How well do first-principles methods describe C3H2AgN3O2 (P21/c)?

Volume
- expt.: 11.56 Å³/atom (120 K, diffraction)
- calculated, r2SCAN+rVV10: 11.01 Å³/atom